Q: What does rigid-ion Morse (force field) give for ordered Sr₀.₅Ca₀.₅Zr₀.₅Ti₀.₅O₃ [P4̄2c]?
A: The volume is 12.7 Å³/atom.

Task: estimate the DFT (LDA) result for Pb2HfTiO6 [Fm-3m] (+1% biaxial strain in the (001) plane).
Answer: volume 12.8 Å³/atom

Task: estimate the SevenNet-l3i5 (machine-learned potential) result for Co₂NiSiGe [P6̄m2] (under biaxial strain of +3% in the (0001) plane).
Answer: volume 12.9 Å³/atom

Q: What does PET-MAD-S 1.6 (machine-learned potential) give for ordered Si₁.₅Ge₀.₅C [Imm2] (under uniaxial strain of +1.6% in the [100] direction)?
A: The volume is 13.2 Å³/atom.

Task: estimate the DFT-PBEsol result for Sn₂Si₃CGe₄ [Imm2].
Answer: volume 21.2 Å³/atom

Task: estimate the PET-OMAD-S (machine-learned potential) result for MoW₂S₉ [Cmmm] (at 4.5 GPa).
Answer: volume 25.5 Å³/atom

Q: What does DFT-PBE give for ordered Ga₀.₅In₀.₅N [Pmc2₁]?
A: The volume is 13.8 Å³/atom.

Task: estimate the DFT-PBEsol result for CuNi [Cmmm].
Answer: volume 10.9 Å³/atom

Q: What does DFT-PBE give for Hg2Ge [Fm-3m]?
A: The volume is 25.7 Å³/atom.

Q: What does DFT-PBEsol give for Ti₃HfCN [Amm2] (under uniaxial strain of -1% in the [100] direction)?
A: The volume is 13.1 Å³/atom.

Task: estimate the MACE-MPA-0 (machine-learned potential) result for Ru₂LaKO₆ [I4̄2m].
Answer: volume 12.5 Å³/atom

Q: What does DFT-PBE give for NiZnPCl [I4̄m2]?
A: The volume is 17.1 Å³/atom.

Task: estimate the DFT-PBEsol result for SrKCO₃F [P6̄m2] (under biaxial strain of -2% in the (0001) plane).
Answer: volume 15.3 Å³/atom
In the lab, unstrained SrKCO3F (P-6m2) shows a volume of 16.07 Å³/atom (293 K, diffraction).

Task: estimate the EAM (force field) result for Mo₂W [P3̄m1] (under uniaxial strain of +2.4% in the [0001] direction).
Answer: volume 15.9 Å³/atom

Task: estimate the SevenNet-0 (machine-learned potential) result for InGaAl2O6 [Cm] (-1% uniaxial strain along [100]).
Answer: volume 10.9 Å³/atom

Task: estimate the DFT-r2SCAN result for Zn₂CdTe₃ [C222₁].
Answer: volume 30.6 Å³/atom

Task: estimate the MACE-MPA-0 (machine-learned potential) result for GeWO₅ [I4mm].
Answer: volume 16.7 Å³/atom

Task: estimate the rigid-ion Morse (force field) result for MgZn3O4 [Pc].
Answer: volume 11.8 Å³/atom

Q: What does rigid-ion Morse (force field) give for cubic SnO₂ [Pa3̄] (under biaxial strain of -1% in the (111) plane)?
A: The volume is 11.0 Å³/atom.
Experimentally, unstrained SnO2 (P42/mnm) has a volume of 11.91 Å³/atom (diffraction).

Task: estimate the DFT-PBE result for Al₃AsSb₂ [P3m1] (under uniaxial strain of +3% in the [112̄0] direction).
Answer: volume 28.4 Å³/atom

Q: What does DFT-PBEsol give for Ag2InN2I [I-4m2] (+0.5% biaxial strain in the (001) plane)?
A: The volume is 17.3 Å³/atom.

Task: estimate the MACE-MPA-0 (machine-learned potential) result for IrO2 [P42/mnm] (+1% uniaxial strain along [001]).
Answer: volume 11.1 Å³/atom
As measured, unstrained IrO2 (P42/mnm) has a volume of 10.68 Å³/atom (diffraction).

Q: What does PET-MAD-S 1.6 (machine-learned potential) give for In₂O₃ [Pbca] (under biaxial strain of -1.5% in the (001) plane)?
A: The volume is 12.3 Å³/atom.
In the lab, unstrained In2O3 (R-3c) shows a volume of 12.61 Å³/atom (diffraction).

Q: What does MACE-MPA-0 (machine-learned potential) give for BaCa2PbSe [P4/mmm]?
A: The volume is 38.7 Å³/atom.

Task: estimate the DFT-r2SCAN result for TiTa2Nb3N6 [P3m1] (+1.6% biaxial strain in the (0001) plane).
Answer: volume 11.0 Å³/atom

Task: estimate the MACE-MPA-0 (machine-learned potential) result for AlGa₅N₅P [P3m1].
Answer: volume 12.7 Å³/atom

Q: What does PBE+D3(BJ) give for ordered Cd₀.₅Zn₀.₅Se [R3m] (under biaxial strain of +1% in the (0001) plane)?
A: The volume is 25.7 Å³/atom.

Q: What does DFT-PBE give for SnSi₃CGe₃ [Cm] (under uniaxial strain of -1.2% in the [001] direction)?
A: The volume is 20.2 Å³/atom.

Task: estimate the DFT-PBEsol result for In2GaP3 [Imm2].
Answer: volume 23.5 Å³/atom

Q: What does DFT-r2SCAN give for ordered Zr₀.₅Hf₀.₅O₂ [P4/mmm]?
A: The volume is 10.9 Å³/atom.

Q: What does DFT (LDA) give for Pb₄SnSeTe₄ [R3m]?
A: The volume is 31.4 Å³/atom.

Task: estimate the PBE+D3(BJ) result for WTaS₂Se₂ [P6̄m2] (under uniaxial strain of +0.8% in the [112̄0] direction).
Answer: volume 19.4 Å³/atom